Computed values

Task: estimate the vdW-DF-cx result for monoclinic Bi7AsS12 (Pm) (remark: doubtful: it includes the strain energy of another functional's geometry).
Answer: formation energy from the elements -0.45 eV/atom

Q: What does r²SCAN give for monoclinic Cu2CdPbS2Se2 (C2) (strained +1.2% in shear between [010] and [100])?
A: The calculated bandgap energy is 0.00 eV.

Task: estimate the r²SCAN result for tetragonal In2Al3N5 (I-4m2).
Answer: calculated bandgap energy 1.49 eV

Task: estimate the rVV10 result for AuGaSe2 (P1).
Answer: volume per atom 25.4 Å³/atom

Task: estimate the MACE-MPA-0 (machine-learned potential) result for monoclinic TaNbAs4 (Cm) (+3% uniaxial deformation along [001], cell otherwise fixed) (remark: without LO-TO splitting).
Answer: highest optical phonon frequency at Γ 245 cm⁻¹

Task: estimate the HSE result for trigonal LiMn3S4F2 (P-3m1) (under uniaxial strain of -2% in the [11-20] direction).
Answer: near-Fermi-level density of states (DOS, window half-width ≈ 0.2 eV) 0.119 states/eV per atom, electron spin polarization in an energy window around EF 100 % and maximum spin magnetic moment on a single atom 4.265 μ_B

Q: What does r2SCANh give for rhombohedral YSc5AlN7 (R3m)?
A: The calculated smallest direct gap is 2.005 eV.

Q: What does r²SCAN give for Ti3Rh2CoAl3 (P-62m)?
A: The near-Fermi-level density of states (DOS, window half-width ≈ 0.2 eV) is 0.496 states/eV per atom, the electron spin polarization in an energy window around EF is 11.17 % and the maximum spin magnetic moment on a single atom is 0.763 μ_B.

Q: What does PET-OMat-S (machine-learned potential) give for EuTi2Ir2 (I4/mmm)?
A: The bulk elastic modulus is 125 GPa.

Q: What does r²SCAN give for cubic LiNbOsSn (F-43m)?
A: The total (electronic + ionic) dielectric constant is 42.8.

Q: What does WC give for tetragonal Sc2HfCu (P4/mmm)?
A: The near-Fermi-level density of states (DOS, window half-width ≈ 0.2 eV) is 1.017 states/eV per atom and the average band velocity magnitude at EF is 2.803 10⁵ m/s.

Q: What does GGA-PBEsol give for triclinic KHgBiBr3Cl3 (P1) (remark: doubtful: it relaxed to a cell whose proportions differ from the given one's by over 8%)?
A: The calculated bandgap energy is 2.57 eV.

Task: estimate the optB88-vdW result for half-Heusler TiPtGe (F-43m).
Answer: volume per atom 18.0 Å³/atom

Task: estimate the rVV10 result for rhombohedral Mo2SSe2Te (R3m).
Answer: C13 17.59 GPa, C33 52.24 GPa, C44 15.79 GPa and polycrystalline Poisson's ratio ν (Hill average) 0.240

Q: What does SevenNet-l3i5 (machine-learned potential) give for rhombohedral Al2PSb (R3m) (P = 1 GPa)?
A: The volume per atom is 24.8 Å³/atom.

Task: estimate the HSE result for tetragonal CuInTe2 (I-42d) (strained +5.4% in shear between [110] and [001]).
Answer: calculated smallest direct gap 0.889 eV, energy difference ΔE with respect to the unstrained lattice 8.178 meV per atom and τ_shear 1.587 GPa
When unstrained CuInTe2 (I-42d) is measured, the band gap is 0.95 eV.